DFT results

Compound  Symmetry  Case  Method  Remark  Theoretical band gap [eV]  experimental value
NbPt₃  Pm3̄m  -0.5% biaxial strain in the (001) plane  LDA  -  0.0  -
Ba₂AlTaO₆  Fm3̄m  at 15 GPa  vdW-DF-cx  -  3.7  -
PbTiF₆  Fm3̄m  on the lattice of CaTiF6  HSEsol  -  4.3  -
BaPbHfZrO₆  Cm  -  DD-r2SCANH+SOC  -  5.2  -
SrAu2Cd  R-3m  on the lattice of SrAu2In  HSE06  -  0.0  -
Mg₂LaTaO₆  R3̄  -  HSE06  -  5.9  -
PbHg₃Te₄  P4̄3m  -  r2SCAN  doubtful: the gap is so narrow that the bands may be crossed or inverted  0.1  -
monoclinic Cu₂GeS₃  Cc  -  evGW0@r2SCAN  -  0.6  band gap = 1.59 eV (exciton photoluminescence)
ordered Cs₀.₅K₀.₅S  Imm2  -  TPSS  -  2.2  -
CaHgCl₂  R3̄m  -  PBEsol  -  3.0  -
ZrTi3N4O2  Cm  -  HSE06  -  1.4  -
NaAg2InCl6  R3  -1.5% biaxial strain in the (0001) plane  PBEsol  -  1.6  -
KLiSe  P6̄m2  on the lattice of KLiS  QSGW  -  4.7  -
Sr2BN2Br  R-3m  -  revTPSS  -  2.5  -
Li₂MgBr₄  Cmmm  -  PBE0  -  6.5  -
RbY₂InS₄  P6̄m2  -1% biaxial strain in the (11-20) plane  DD-RSH-CAM  -  2.7  -
Hf₃Pt₂SSe₉  P3m1  -1% uniaxial strain along [1-100]  RS-DDH+SOC  -  0.5  -
Sc₆As₂PS₃  C2/m  -  TPSS  -  0.0  -
Cs₆B₂AsP₃  P1  -  PBEsol  -  1.7  -
MgCdHgSe₃  P3m1  -  HSE06@PBE  -  1.1  -
hexagonal ZnSe  -  +5.4% shear strain between [11-20] and [1-100]  HSE06  -  2.3  unstrained ZnSe (wurtzite, P63mc): band gap = 2.8 eV
BaSnP2O8  C2/m  -  mBJ  -  6.0  optical gap = 3.65 eV (UV absorption edge, UV-Vis absorption)
SrRhP  P6̄m2  -  HISS  -  0.0  -
NbTiWSi₆  P2  -  r2SCAN  -  0.0  -
CsTlZrBr₆  R3  -  HSE06  -  3.7  -
RaCd₂Bi₂  P3̄m1  -  SCAN  -  0.0  -
GeSnS₂Se₂  Pm  -  HSE06  -  1.0  -
PtGeSe  Pca21  -  mBJ  -  0.6  -
RbCdSbBr₅Cl  P1  -  r2SCAN  -  3.3  -
Ga₇P₃Bi₂Sb₂  R3m  -  r2SCAN  -  0.0  -
Al₂BP₂As  I4̄m2  +2% uniaxial strain along [100]  M08-SO  -  3.5  -
Ta3Ru4Cu  Pmmm  -  HSE06  -  0.0  -